Calculated properties

Within rSCAN, TiGe3C4 (space group P3m1) (remark: doubtful: it includes the strain energy of another functional's geometry) is found to have a formation energy per atom of 0.2 eV/atom. SnSi5C6 (space group P3m1, no. 156) was studied in GGA-PBE, where its volume equals 11 Å3/atom. IrPtSi2 (space group Pmn21, no. 31) (-1% biaxial strain in the (001) plane) was studied in PET-OMat-S (machine-learned potential), where its volume equals 15 Å3/atom. V2B3 (space group Cmcm, no. 63) (+1.5% shear strain between [001] and [010]) was studied in PET-OMat-S (machine-learned potential), where its E_strain equals 1.389 meV/atom and its shear component of the stress tensor equals 3.555 GPa. Within r²SCAN, VTi2HfO8 (space group Pm, no. 6) (+2.4% uniaxial strain along [100], other dimensions held) is found to have a total magnetic moment per atom of 0.1 μB per atom. Within GGA-PBEsol, rock-salt PbTe (space group Fm-3m, no. 225) (at 0.5 GPa) is found to have a computed direct band gap of 0.626 eV. When PbTe (rocksalt, Fm-3m) at ambient pressure is measured, the smallest direct gap is 0.32 eV (300 K, direct). SnGe2N4 (space group Imma, no. 74) (+2% biaxial strain in the (001) plane) was studied in r²SCAN+rVV10, where its electron band mass equals 0.16 m_e. Ga2PAs (space group P3m1, no. 156) (P3m1 order with 33% unlike pairs) was studied in r²SCAN, where its computed VBM–CBM gap equals 1.6 eV. In the lab, Ga2PAs (alloy, F-43m) shows a band gap of 2.0 eV (300 K).